Simulation summary

BLYP run on perovskite CaSnO₃ finished: isotropic shear modulus = 73.8 GPa, isotropic Young's modulus = 187 GPa, isotropic Poisson's ratio = 0.265, elastic constant C11 = 251 GPa, elastic constant C12 = 80.4 GPa, elastic constant C13 = 89.8 GPa [experiment: shear modulus 88 GPa (powder, ultrasonic interferometry)]
PBE0 run on spinel ZnFe2O4 (space group Fd-3m) finished: isotropic shear modulus = 79.2 GPa, isotropic Young's modulus = 208 GPa, isotropic Poisson's ratio = 0.315, elastic constant C11 = 261 GPa, elastic constant C12 = 150 GPa, elastic constant C13 = 150 GPa [experiment: shear modulus 62.5 GPa (single crystal, Hill average of ultrasonic elastic constants of Watanabe et al.), C11 233.8 GPa (single crystal, 0 K, ultrasound velocity), C12 148.4 GPa (ultrasonic phase comparison)]
rVV10 run on C15 ZrFe2 (space group Fd-3m) finished: isotropic shear modulus = 68.1 GPa, isotropic Young's modulus = 178 GPa, isotropic Poisson's ratio = 0.310, elastic constant C11 = 225 GPa, elastic constant C12 = 122 GPa, elastic constant C13 = 122 GPa [experiment: shear modulus 75.6 GPa (C15 Laves, polycrystal, corrected for porosity, ultrasonic pulse-echo), Young's modulus 186 GPa (polycrystal, sound velocities), Poisson's ratio 0.26 (polycrystal, derived from the sound-velocity E and G of Okada et al.)]
r2SCAN+D3 run on sursassite Mn₂Al₃Si₃O₁₁(OH)₃ (remark: D3 may have made this false) finished: isotropic shear modulus = 86.0 GPa, isotropic Young's modulus = 216 GPa, isotropic Poisson's ratio = 0.258, elastic constant C11 = 240 GPa, elastic constant C12 = 97.5 GPa, elastic constant C13 = 88.7 GPa
MS2 run on rock-salt CaO (space group Fm-3m) finished: isotropic shear modulus = 81.1 GPa, isotropic Young's modulus = 197 GPa, isotropic Poisson's ratio = 0.212, elastic constant C11 = 226 GPa, elastic constant C12 = 57.9 GPa, elastic constant C13 = 57.9 GPa [experiment: shear modulus 81 GPa, Young's modulus 200 GPa (ceramic), Poisson's ratio 0.218 (rock salt, single crystal, 298 K, Hill average from single-crystal constants, ultrasonic pulse), C11 224 GPa (lime, single crystal, 298 K), C12 57.67 GPa (B1)]
optB88-vdW run on Be (space group P6₃/mmc) finished: isotropic shear modulus = 155 GPa, isotropic Young's modulus = 327 GPa, isotropic Poisson's ratio = 0.0508, elastic constant C11 = 302 GPa, elastic constant C12 = 23.6 GPa, elastic constant C13 = 17.0 GPa [experiment: shear modulus 147 GPa (isotropic), Young's modulus 312 GPa (single crystal, Hill average of measured single-crystal constants), Poisson's ratio 0.08 (I-70-A optical grade), C11 292 GPa (hexagonal, single crystal, 298 K, adiabatic), C12 26.7 GPa (hcp, single crystal, 298 K), C13 14 GPa (single crystal, 300 K)]
LAK run on NaCl-type BaO finished: isotropic shear modulus = 37.3 GPa, isotropic Young's modulus = 95.7 GPa, isotropic Poisson's ratio = 0.284, elastic constant C11 = 127 GPa, elastic constant C12 = 47.7 GPa, elastic constant C13 = 47.7 GPa [experiment: shear modulus 36.7 GPa (rock salt, 280 K, adiabatic, Hill average of single-crystal constants, ultrasonic pulse), Poisson's ratio 0.256 (rock salt, single crystal, 298 K, Hill average from single-crystal constants, ultrasonic pulse), C11 126 GPa, C12 48.1 GPa (single crystal, 293 K, ultrasonic)]
vdW-DF3-opt2 run on antifluorite Be₂C finished: isotropic shear modulus = 236 GPa, isotropic Young's modulus = 511 GPa, isotropic Poisson's ratio = 0.0849, elastic constant C11 = 579 GPa, elastic constant C12 = 18.2 GPa, elastic constant C13 = 18.2 GPa [experiment: Young's modulus 310 GPa (fibre or wire, along its axis), Poisson's ratio 0.1]
vdW-DF3-opt2 run on B2 CoAl finished: isotropic shear modulus = 122 GPa, isotropic Young's modulus = 301 GPa, isotropic Poisson's ratio = 0.233, elastic constant C11 = 314 GPa, elastic constant C12 = 125 GPa, elastic constant C13 = 125 GPa [experiment: Young's modulus 294 GPa (B2)]
vdW-DF2 run on NaCaB₅O₆(OH)₆·5H₂O (space group P-1) finished: isotropic shear modulus = 17.4 GPa, isotropic Young's modulus = 45.0 GPa, isotropic Poisson's ratio = 0.292, elastic constant C11 = 72.6 GPa, elastic constant C12 = 17.3 GPa, elastic constant C13 = 18.9 GPa
rev-vdW-DF2 run on TiFe (space group Pm-3m) finished: isotropic shear modulus = 99.4 GPa, isotropic Young's modulus = 256 GPa, isotropic Poisson's ratio = 0.289, elastic constant C11 = 401 GPa, elastic constant C12 = 104 GPa, elastic constant C13 = 104 GPa [experiment: C11 310 GPa (B2 (CsCl type), ultrasonic resonance and velocity), C12 86 GPa (B2 (CsCl type), ultrasonic resonance and velocity)]
RPBE run on YbTe (space group Fm-3m) finished: isotropic shear modulus = 24.4 GPa, isotropic Young's modulus = 58.5 GPa, isotropic Poisson's ratio = 0.199, elastic constant C11 = 82.4 GPa, elastic constant C12 = 7.4 GPa, elastic constant C13 = 7.4 GPa
revPBE run on spinel Sn₃N₄ finished: isotropic shear modulus = 91.3 GPa, isotropic Young's modulus = 228 GPa, isotropic Poisson's ratio = 0.249, elastic constant C11 = 231 GPa, elastic constant C12 = 111 GPa, elastic constant C13 = 111 GPa [experiment: shear modulus 64 GPa (γ, spinel, nanoindentation)]
r2SCAN+rVV10 run on chalcopyrite CuInTe₂ finished: isotropic shear modulus = 21.7 GPa, isotropic Young's modulus = 57.1 GPa, isotropic Poisson's ratio = 0.317, elastic constant C11 = 70.1 GPa, elastic constant C12 = 43.7 GPa, elastic constant C13 = 42.9 GPa [experiment: Young's modulus 64 GPa (chalcopyrite, ultrasound), Poisson's ratio 0.313]
HSE06+D3 run on rock-salt AgBr (space group Fm-3m) finished: isotropic shear modulus = 11.5 GPa, isotropic Young's modulus = 32.0 GPa, isotropic Poisson's ratio = 0.389, elastic constant C11 = 76.7 GPa, elastic constant C12 = 33.9 GPa, elastic constant C13 = 33.9 GPa [experiment: shear modulus 8.8 GPa, Young's modulus 24.7 GPa, Poisson's ratio 0.401 (isotropic-solid value), C11 56.2 GPa (rock salt, single crystal), C12 32.7 GPa (NaCl type, single crystal, 300 K, adiabatic)]
AM05 run on zinc-blende GaAs finished: isotropic shear modulus = 43.9 GPa, isotropic Young's modulus = 108 GPa, isotropic Poisson's ratio = 0.232, elastic constant C11 = 108 GPa, elastic constant C12 = 46.9 GPa, elastic constant C13 = 46.9 GPa [experiment: shear modulus 46.6 GPa, Young's modulus 117 GPa, Poisson's ratio 0.24, C11 119 GPa (zincblende, 300 K, recommended value), C12 53.72 GPa (β-ZnS type, single crystal, 298 K)]
HSEsol run on hexagonal ReB₂ (space group P6₃/mmc) finished: isotropic shear modulus = 310 GPa, isotropic Young's modulus = 731 GPa, isotropic Poisson's ratio = 0.179, elastic constant C11 = 716 GPa, elastic constant C12 = 182 GPa, elastic constant C13 = 133 GPa [experiment: shear modulus 276 GPa (polycrystal, 300 K, resonant ultrasound spectroscopy), Young's modulus 661 GPa (hexagonal ReB2 type, 295 K, resonant ultrasound spectroscopy), Poisson's ratio 0.163 (polycrystal, 300 K, resonant ultrasound spectroscopy), C11 674 GPa (hexagonal ReB2 type, 295 K, resonant ultrasound spectroscopy), C12 192 GPa (hexagonal ReB2 type, 295 K, resonant ultrasound spectroscopy), C13 185 GPa (295 K, resonant ultrasound spectroscopy)]
r2SCAN0 run on CuSe3Br (space group Pmna) finished: isotropic shear modulus = 11.9 GPa, isotropic Young's modulus = 30.1 GPa, isotropic Poisson's ratio = 0.261, elastic constant C11 = 70.7 GPa, elastic constant C12 = 12.4 GPa, elastic constant C13 = 19.1 GPa
optB86b-vdW run on zinc-blende CdSe (space group F-43m) finished: isotropic shear modulus = 13.8 GPa, isotropic Young's modulus = 37.9 GPa, isotropic Poisson's ratio = 0.371, elastic constant C11 = 59.1 GPa, elastic constant C12 = 43.9 GPa, elastic constant C13 = 43.9 GPa [experiment: CdSe (F-43m): Young's modulus 53 GPa (film, on GaSb (211)B substrate, nanoindentation); CdSe (P63mc): shear modulus 15.3 GPa, Poisson's ratio 0.37]
revPBE+D3 run on Cu₃SbSe₄ (space group I-42m) finished: isotropic shear modulus = 19.3 GPa, isotropic Young's modulus = 53.0 GPa, isotropic Poisson's ratio = 0.373, elastic constant C11 = 85.9 GPa, elastic constant C12 = 62.4 GPa, elastic constant C13 = 61.9 GPa [experiment: shear modulus 19 GPa (298 K), Young's modulus 53 GPa (298 K), Poisson's ratio 0.3 (polycrystal, 96.6% dense, 295 K, from measured sound velocities)]
B3LYP run on NaCl-type HfC finished: isotropic shear modulus = 191 GPa, isotropic Young's modulus = 451 GPa, isotropic Poisson's ratio = 0.181, elastic constant C11 = 489 GPa, elastic constant C12 = 109 GPa, elastic constant C13 = 109 GPa [experiment: shear modulus 179 GPa (ceramic, 298 K, self-bonded sintered compact), Young's modulus 461 GPa (B1 NaCl, 298 K), Poisson's ratio 0.16, C11 500 GPa (B1 NaCl, 298 K), C12 114 GPa (B1 NaCl, 298 K)]
revPBE+D3 run on Fe₂As (space group P4/nmm) finished: isotropic shear modulus = 37.3 GPa, isotropic Young's modulus = 104 GPa, isotropic Poisson's ratio = 0.397, elastic constant C11 = 212 GPa, elastic constant C12 = 123 GPa, elastic constant C13 = 148 GPa
r2SCANh run on Eu (space group Im-3m) finished: isotropic shear modulus = 11.1 GPa, isotropic Young's modulus = 26.4 GPa, isotropic Poisson's ratio = 0.188 [experiment: Eu (bcc, Im-3m): shear modulus 7.9 GPa (300 K), Young's modulus 18.2 GPa (298 K), Poisson's ratio 0.152]
optB86b-vdW run on hP12-WB₂ (space group P6₃/mmc) finished: isotropic shear modulus = 222 GPa, isotropic Young's modulus = 543 GPa, isotropic Poisson's ratio = 0.222, elastic constant C11 = 595 GPa, elastic constant C12 = 149 GPa, elastic constant C13 = 194 GPa